First-principles data

- cubic CSe2 (Pa-3), at 6 GPa: r2SCAN+rVV10 harmonic average of the effective mass of holes over crystal directions 0.621 mₑ
- rhombohedral PuB2C (R-3m): HSE06 calculated energy gap 0.00 eV; vs experimental value: band gap = 0 eV (a metal, no gap)
- tetragonal SiH8 (I-4m2), at 0.5 GPa: rev-vdW-DF2 (remark: without LO-TO splitting) ω_max(Γ) 4282 1/cm
- cubic NCl (F-43m): r2SCAN+rVV10 volume per atom 16.8 Å^3/atom
- monoclinic H4MnO2Cl2 (C2/m): LDA (remark: not the ground state) net spin moment 0.56 Bohr magnetons per atom
- tetragonal Ca2SnPbAsP (P4mm): HISS density of states N(E) averaged over approximately E_F ± 0.2 eV 0.194 states/eV per atom
- α-NbO2 (I41/a), at 3 GPa: HSE06 lattice parameter along the a axis 13.65 angstrom, c lattice constant 5.920 angstrom, theoretical density 6.018 g/cm3, average nearest-neighbor distance ⟨d_NN⟩ 1.942 angstrom, minimum first-shell distance around O 1.909 angstrom, longest O–X distance (X = first-shell neighbor) 2.157 angstrom; vs experimental value: NbO2 (I41/a) at ambient pressure: density = 5.9 g/cm³ (X-ray); NbO2 (tetragonal, I41/a) at ambient pressure: a = 13.71, c = 5.985 Å (superstructure cell of rutile type)
- NaInS2 (R-3m): HSE06@PBE calculated direct band gap 3.004 eV
- tetragonal CrPd2Rh (P4/mmm), on the lattice of CrNi2Rh: r²SCAN net spin moment 0.54 Bohr magnetons per atom
- rhombohedral CoSnO3 (R-3): HSE06 net spin moment 0.60 Bohr magnetons per atom
- monoclinic C6H14N4O6 (P2_1/c), +3% biaxial strain in the (100) plane: HSE06+D3 (remark: doubtful) m_e* 7.53 mₑ
- rhombohedral CsS3Cl (R3m): HSE06@PBE calculated energy gap 2.98 eV
- tetragonal RhCo3Al4 (P4/mmm), +1.5% uniaxial strain along [001]: PBEsol volume per atom 11.8 Å^3/atom
- orthorhombic Sc4Bi3Te (Cmmm): LDA density of states N(E) averaged over approximately E_F ± 0.2 eV 0.369 states/eV per atom
- tetragonal RhNi3Al4 (P4/mmm): HSE06 E_f -0.85 eV per atom
- trigonal ordered Al0.5In0.5SiS3 (P312): LDA volume per atom 19.8 Å^3/atom
- tetragonal Cu8Si (I4/mmm): GFN1-xTB (tight binding) C44 28.36 GPa, polycrystalline Poisson's ratio ν (Hill average) 0.381, longitudinal sound velocity v_l (polycrystalline) 3.918 km s⁻¹, v_t (polycrystal) 1.721 km s⁻¹, Θ_D (elastic) 240.6 K
- monoclinic Y2ZnHfO6 (C2/m): SevenNet-l3i5+D3(BJ) (machine-learned potential) E_f -3.10 eV per atom
- Ti2MnPt2CuGa2 (P-4m2): PBEsol density of states N(E) averaged over approximately E_F ± 0.2 eV 0.495 states/eV per atom, modulus of rigidity (Hill average) 58.15 GPa, modulus of elasticity (Hill average) 158.6 GPa, C11 262.1 GPa, C12 135.2 GPa, C13 183.7 GPa
- orthorhombic In4Sb3Se (Pmm2): mBEEF volume per atom 27.5 Å^3/atom
- tetragonal HgSn4S2Te3 (I4/mmm): r²SCAN E_f -0.26 eV per atom
- tetragonal Hg2SiS4 (I-42m): SG4 C13 30.84 GPa, C33 48.73 GPa, C44 23.14 GPa, polycrystalline Poisson's ratio ν (Hill average) 0.313, longitudinal sound velocity v_l (polycrystalline) 3.118 km s⁻¹, v_t (polycrystal) 1.625 km s⁻¹
- monoclinic Pt2ZnSi2 (C2/m): HSE06 lowest zone-center optical phonon frequency (negative if imaginary) 63.81 1/cm
- rhombohedral RbAgF6 (R-3): PET-MAD-S 1.6+D3(BJ) (machine-learned potential) volume per atom 15.1 Å^3/atom
- orthorhombic AuAg3 (Pmm2): r²SCAN incompressibility 114 GPa
- rhombohedral MgSc4Ir2 (R-3m): HSE06 E_f -0.76 eV per atom
- triclinic GaSeS (P-1): LDA m_e* 0.17 mₑ
- hexagonal HgS (P6_3/mmc): r²SCAN (remark: doubtful: it includes the strain energy of another functional's geometry) relative energy vs. the P3221 polymorph 234.0 meV atom⁻¹
- monoclinic HfV2Se6 (C2/m), on the lattice of HfPt2Se6: optPBE-vdW net spin moment 0.25 Bohr magnetons per atom
- Pd6CoSi7 (P4/mmm): PBEsol theoretical density 7.973 g/cm3, average nearest-neighbor distance ⟨d_NN⟩ 2.572 angstrom, lattice parameter along the a axis 2.934 angstrom, c lattice constant 21.62 angstrom, Pd-site bond length averaged over the 8 nearest neighbours 2.615 angstrom
- tetragonal EuCuSH (P4/nmm): SevenNet-l3i5 (machine-learned potential) modulus of rigidity (Hill average) 34.01 GPa, modulus of elasticity (Hill average) 88.02 GPa, C11 121.8 GPa, C12 34.82 GPa, C13 54.25 GPa, C33 111.1 GPa
- rutile RuO2, +2.25% shear strain between [100] and [001]: OFR2 calculated energy gap 0.00 eV; vs experimental value: unstrained RuO2 (rutile, P42/mnm): band gap = 0 eV (metallic, no gap)